First-principles data

With DFT-PBE, we obtain for Ni3Au2Ag3Sn4 (P2/m) a ΔE_f of -0.04 eV/atom. Calculations on MgSnGe4O6 (Pmm2) with DFT (r2SCAN) (remark: doubtful: it includes the strain energy of another functional's geometry) yield a ΔE_f of -1.36 eV/atom. Experiment gives NaOH (Cmcm) a formation enthalpy of -425.8 kJ/mol (powder, 298.15 K, solution calorimetry in water). With DFT-PBE, we obtain for monoclinic NaOH (P21/m) (remark: doubtful: it includes the strain energy of another functional's geometry) a ΔE_f of -1.30 eV/atom. With DFT-PBE, we obtain for BaTa2O6 (Pbam) a ΔE_f of -3.08 eV/atom. With PET-MAD-S 1.6 (machine-learned potential), we obtain for ordered PdGe0.5Si0.5 (P21) a ΔE_f of -0.32 eV/atom. Calculations on a sheet of 4H-SnS2 (P63mc) (1 layer) with MACE-MPA-0+D3(BJ) (machine-learned potential) yield a ΔE_f of -0.46 eV/atom. Calculations on Co2IrPtNi4Si8 (Pm) with DFT-PBEsol (remark: doubtful: it includes the strain energy of another functional's geometry) yield a ΔE_f of -0.62 eV/atom. Calculations on Mo2V2SeTe7 (P3m1) with rVV10 yield a ΔE_f of -0.25 eV/atom. Calculations on Zr3C2N (P6322) with DFT-PBEsol yield a ΔE_f of -1.12 eV/atom. With AM05, we obtain for HfZrSi2C4 (Cm) (remark: doubtful: it includes the strain energy of another functional's geometry) a ΔE_f of -0.04 eV/atom. Calculations on Hf2Zr3TaN6 (P3m1) with DFT-PBE yield a ΔE_f of -1.60 eV/atom. Calculations on GeSb2S2Te2 (R3m) with MACE-MPA-0 (machine-learned potential) (remark: doubtful: it includes the strain energy of another functional's geometry) yield a ΔE_f of -0.13 eV/atom. Calculations on CuClBr (Cm) with PBE+D3(BJ) yield a ΔE_f of -0.50 eV/atom. With PW91, we obtain for ordered ZrSi1.25Ge0.75 (Cm) a ΔE_f of -0.61 eV/atom. With DFT (r2SCAN), we obtain for ordered Mo0.25W0.75O3 (Im-3m) a ΔE_f of -2.19 eV/atom. Calculations on ZrSnS4 (P2/m) with MACE-MPA-0 (machine-learned potential) (remark: doubtful: it includes the strain energy of another functional's geometry) yield a ΔE_f of -0.91 eV/atom. With LAK, we obtain for Ge2Si3C3Sn2 (P3m1) (remark: doubtful: it includes the strain energy of another functional's geometry) a ΔE_f of 0.48 eV/atom. Calculations on Mg2Be4PN3 (Cm) with DFT-PBE (remark: doubtful: it includes the strain energy of another functional's geometry) yield a ΔE_f of -0.78 eV/atom. With SevenNet-l3i5 (machine-learned potential), we obtain for ordered HfSn0.5Si0.5O4 (Pmm2) a ΔE_f of -2.65 eV/atom. Calculations on ZrPtS2Se2 (Pm) with r2SCAN+rVV10 (remark: doubtful: it includes the strain energy of another functional's geometry) yield a ΔE_f of -1.03 eV/atom. Calculations on HfZrAu3In3 (Fmm2) with DFT-PBE yield a ΔE_f of -0.31 eV/atom. With PBE+D3(BJ), we obtain for a sheet of NbMoS4 (Cm) (1 layer) a ΔE_f of -1.00 eV/atom. With DFT (r2SCAN), we obtain for LiAg3 (P63/mmc) a ΔE_f of -0.11 eV/atom. With MACE-MPA-0 (machine-learned potential), we obtain for LiMg2Sn (Cm) a ΔE_f of -0.14 eV/atom. With PET-OMAD-S (machine-learned potential), we obtain for a freestanding sheet of ordered Sn0.5Ge0.5S (Pmc21) (1 monolayer) (remark: doubtful: it includes the strain energy of another functional's geometry) a ΔE_f of -0.29 eV/atom. Calculations on CsBSe3 (P21/c) with DFT-PBE (remark: doubtful: it includes the strain energy of another functional's geometry) yield a ΔE_f of -0.57 eV/atom. With DFT (LDA), we obtain for GaAl2NP2 (I-4m2) (remark: doubtful: it includes the strain energy of another functional's geometry) a ΔE_f of -0.67 eV/atom. Calculations on a sheet of BiSb3Se2Te4 (Pm) (1 layer) with PET-OMAD-S+D3(BJ) (machine-learned potential) yield a ΔE_f of -0.08 eV/atom. Calculations on ordered Cs2SiAs1.5P0.5 (Cm) with PBE+D3(BJ) (remark: doubtful: it includes the strain energy of another functional's geometry) yield a ΔE_f of -0.45 eV/atom. With DFT-PBE, we obtain for Fe3Ni2 (Immm) a ΔE_f of -0.01 eV/atom. As measured, SiO2 (phase not stated) has a formation enthalpy of -910.9 kJ/mol (298 K). With DFT-PBE, we obtain for SiO2 (I-4) a ΔE_f of -2.69 eV/atom. When GeTe (R3m) is measured, the formation enthalpy is -49.6 kJ/mol (at 298 K). Calculations on GeTe (P63/mmc) with DFT-PBEsol yield a ΔE_f of -0.04 eV/atom.